- Cd2MnB2O6 [P-1]: PBE+U net spin moment 0.00 Bohr magnetons per atom
- Na2TaNbO6 [R-3], -1% uniaxial strain along [0001]: PET-MAD-S 1.6 (machine-learned potential) volume 11.8 A^3/atom
- N1 Na1 O2 [Imm2, no. 44], +1.6% uniaxial strain along [010], other dimensions held: GW (G0W0@PBE) calculated smallest valence-to-conduction band gap at the same k-point 6.810 eV; vs experimental value: unstrained N1 Na1 O2 (Imm2): optical gap 3.14 eV (single crystal, 298 K, approximate, optical absorption edge)
- SrPbTi2O6 [P4mm]: GGA-PBE (remark: without LO-TO splitting) highest-frequency Γ mode without LO–TO splitting 742 cm^-1
- Ag4 Cu1 Pd1 Sn2 [Pm, no. 6]: GGA-PBEsol a 4.989 Å, length of lattice vector b 4.649 Å, c 5.856 Å, density 10.26 g/cc, mean nearest-neighbour (NN) spacing 2.807 Å, ∠(a, c) of the conventional cell 90.02 degrees
- rock-salt MoN: PET-OMAD-S (machine-learned potential) volume 9.9 A^3/atom; vs experimental value: MoN (P63mc): volume 10.01 Å³/atom (diffraction)
- Hg3ZnTe4 [Cmmm]: GGA-PBEsol DOS within ~0.2 eV of E<sub>F</sub> 0.502 states/eV per atom
- hexagonal Y<sub>2</sub>O<sub>2</sub>S: DFT-LDA electron band mass 0.67 m0
- MoCoSi [F-43m]: GGA-PBEsol volume 13.8 A^3/atom
- hcp Li: DFT-LDA DOS within ~0.2 eV of E<sub>F</sub> 0.498 states/eV per atom, ⟨v<sub>F</sub>⟩ 7.709 10⁵ m/s
- K1 Ni1 O3 Sr1 [Cmce, no. 64]: PBE+U calculated lowest unoccupied minus highest occupied band energy on the Brillouin-zone sampling grid (can exceed the band gap, 0 if smaller than 0.1 eV) 2.02 eV
- Mg1 O4 V2 [Cmcm, no. 63]: GGA-PBE (remark: doubtful) maximum atom-resolved spin moment 1.523 μ_B; vs experimental value: Mg1 O4 V2 (tetragonally distorted spinel, I-4m2): ordered moment 0.47 μB (for V, neutron diffraction)
- Gd1 Na4 Sn6 [P6<sub>3</sub>/mmc, no. 194]: PBE+U formation energy per atom -0.32 eV per atom
- B2 Fe1 Mo1 W1 [Cmmm, no. 65]: SevenNet-l3i5 (machine-learned potential) K<sub>0</sub> 332 GPa
- MgCd2ZnS4 [P3m1], P3m1 order with 30% unlike pairs: MACE-MPA-0 (machine-learned potential) energy measured from that of the P3m1 ordering with an unlike-pair fraction of 40% 0.711 meV per atom
- Ir1 Ni7 Si8 [Cm, no. 8]: PET-OMat-S (machine-learned potential) lowest zone-center optical phonon frequency (negative if imaginary) 56.49 cm^-1